Experimentally, AsNaSe2 (Pc) has a band gap of 1.75 eV (powder, optical absorption edge). At the PBEsol level, AsNaSe₂ in R3m shows a calculated smallest direct gap of 1.233 eV.
According to PBEsol, Mn₃O₄Zn in P4̄3m (remark: not the ground state) has a volume of 12.8 Å³/atom.
According to optB88-vdW, ordered Ba₀.₂₅Sr₀.₅Ca₀.₂₅S in P2/m (remark: doubtful) has a mean electron mass of 0.41 m_e.
At the PET-OMAD-S (machine-learned potential) level, CZr₂ in P3̄1m shows a lowest optical phonon at the zone centre (negative if imaginary) of 132.8 cm⁻¹.